Computed values

compound & symmetry & system & experimental value & functional & result \\
\hline
MgNb₂O₄ & Pnnm, no. 58 & - & - & r2SCAN, at 300 K with vibrations & volume at 300 K with vibrations by r2SCAN 11.26 Å³ per atom \\
CuP₂ & P2₁/c, no. 14 & temperature: 300 & thermal conductivity = 4.66 W/(m K) (single crystal, in the basal plane, 300 K, less the electrons' part, steady-state comparative method) & r2SCAN & lattice thermal conductivity in its best direction at 300 K by the Boltzmann equation in r2SCAN 3.42 W/(m K); mean lattice thermal conductivity with one isotope of each element at 300 K by the Boltzmann equation in r2SCAN 2.86 W/(m K); share of the heat-carrying phonons' scattering that is by four-phonon collisions at 300 K by the Boltzmann equation in r2SCAN 21.0 %; free path beyond which half of the heat is carried at 300 K by the Boltzmann equation in r2SCAN 58.8 nm; lattice thermal conductivity along a at 300 K by the Boltzmann equation in r2SCAN 3.22 W/(m K); lattice thermal conductivity along b at 300 K by the Boltzmann equation in r2SCAN 2.59 W/(m K) \\